Simulation summary

Within r2SCAN+D3(BJ), Ga$_3$In$_4$P$_6$As (Cm, monoclinic) (remark: doubtful: it includes the strain energy of another functional's geometry) is found to have an enthalpy of formation of -0.40 eV atom⁻¹. Within r2SCAN, SnInCuAu$_2$ (P3m1, trigonal) is found to have an enthalpy of formation of -0.07 eV atom⁻¹. In the lab, YTaO4 (M' monoclinic, P2/c) shows a formation enthalpy of -2067 kJ/mol (powder, 298 K, oxide melt solution calorimetry with literature oxide enthalpies). Within SCAN, yttrium tantalate (P-4m2, tetragonal) (remark: doubtful: it includes the strain energy of another functional's geometry) is found to have an enthalpy of formation of -3.37 eV atom⁻¹. Within optB88-vdW, PtPbS$_4$ (P-3m1, trigonal) is found to have an enthalpy of formation of -0.33 eV atom⁻¹. MoTi$_3$Zr$_3$N$_7$ (Cm, monoclinic) was studied in MACE-MPA-0 (machine-learned potential), where its enthalpy of formation equals -1.51 eV atom⁻¹. Within r2SCAN, BeBaS$_4$ (P2$_1$/c, monoclinic) (remark: doubtful: it includes the strain energy of another functional's geometry) is found to have an enthalpy of formation of -0.89 eV atom⁻¹. Within LDA, TaGe$_2$Sb (P3m1, trigonal) (remark: doubtful: it includes the strain energy of another functional's geometry) is found to have an enthalpy of formation of 0.35 eV atom⁻¹. Within PBE, Hf2Nb2CrC5 (R3m) (remark: doubtful: it includes the strain energy of another functional's geometry) is found to have an enthalpy of formation of -0.61 eV atom⁻¹. Within MACE-MPA-0 (machine-learned potential), Al$_2$GaInP$_4$ (P3m1, trigonal) (P3m1-type order, 10% pairs of dissimilar atoms) is found to have an enthalpy of formation of -0.45 eV atom⁻¹. CuGaSi2O6 (C2/c) was studied in PBE, where its enthalpy of formation equals -2.04 eV atom⁻¹. Within PET-OMat-S+D3(BJ) (machine-learned potential), In2GaAlSb4 (P-4m2) is found to have an enthalpy of formation of -0.04 eV atom⁻¹. Within PET-OMat-S (machine-learned potential), GaAlPBi (Pmm2, orthorhombic) is found to have an enthalpy of formation of -0.12 eV atom⁻¹.